DFT results

Task: estimate the HSE result for GaAl3N4 (P-4m2).
Answer: calculated band gap 4.48 eV
Experimentally, GaAl3N4 (alloy, P63mc) has a band gap of 5.2 eV (film, doped, 295 K, photoluminescence).